Calculated properties

According to optB86b-vdW, HfSnPtSe6 [Cm] (remark: doubtful: it includes the strain energy of another functional's geometry) has a ΔH_f of -0.66 eV/atom.

According to r²SCAN+SOC, MgZr2Al [I4/mmm] has a ΔH_f of -0.21 eV/atom.

At the PET-MAD-S 1.6 (machine-learned potential) level, orthorhombic Mg3 Pd6 Ti1 Zr2 [Immm] shows a S-wave velocity of the polycrystalline material of 1.829 km/s and a θ_D from elastic constants of 240.5 K.

According to SCAN+rVV10, rhombohedral Ag1 I6 In1 Na1 Y1 [R3] has a volume of 38.6 Å3/atom.

At the DFT-LDA level, rhombohedral Br6 Ca1 Mg1 Tl2 [R-3] shows an effective mass of electrons of 0.51 mₑ.

According to r²SCAN, monoclinic Al3 Co2 Ni1 [C2/m] (under biaxial strain of -4.5% in the (001) plane) has a theoretical E_gap of 0.00 eV.

According to SevenNet-l3i5 (machine-learned potential), trigonal Cs1 F6 Rb1 Te1 [P3] (under biaxial strain of -1% in the (0001) plane) has a volume of 19.9 Å3/atom.

At the r²SCAN level, tetragonal Hf1 In1 Zn1 Zr1 [P4mm] shows a lowest q = 0 optical phonon frequency ν_opt (minus sign if imaginary) of 89.83 cm^-1.

At the r²SCAN level, rhombohedral C5 Mo2 Si3 [R3m] (under uniaxial strain of -1% in the [0001] direction) shows a mean transverse strain ε_trans of 0.207 %.

At the optB86b-vdW level, monoclinic Fe1 Nb1 Ti2 V2 [C2/m] (under biaxial strain of -3% in the (100) plane) (remark: doubtful: the average over energy may be far from the value at the Fermi level itself, and can even change the other way) shows a DOS near E_F (about ±0.2 eV) of 0.906 states/eV per atom.

At the GGA-PBEsol level, orthorhombic Ca2 Cs1 O5 Ta1 [Immm] shows a θ_D from elastic constants of 429.6 K.

According to HSE, rhombohedral Co1 Cu3 Ni2 Sn6 [R-3] has a volume of 17.7 Å3/atom.

At the HSE level, tetragonal Ge1 N4 Sn1 Zn2 [I-4] shows a theoretical E_gap of 2.07 eV.

At the GGA-PBEsol level, rhombohedral Pb2 S2 Se3 Zn3 [R3m] shows a ΔH_f of -0.49 eV/atom.

According to OFR2, FePt [Amm2] has a ΔH_f of -0.13 eV/atom. Experiment gives FePt (P4/mmm) a formation enthalpy of -46 kJ/mol (high-temperature direct synthesis calorimetry).

According to vdW-DF3-opt2, orthorhombic Ag1 Ir1 Ru2 [Pmmm] has a DOS near E_F (about ±0.2 eV) of 1.165 states/eV per atom and a mean Fermi speed of 3.449 10⁵ m/s.